Task: estimate the the RPA on the volume (on r2SCAN's orbitals) result for Sc$_{3}$SnB in Pm$\bar{3}$m.
Answer: RPA equilibrium volume 19.84 Å³/atom
Experiment gives it a volume of 19.10 Å³/atom (diffraction).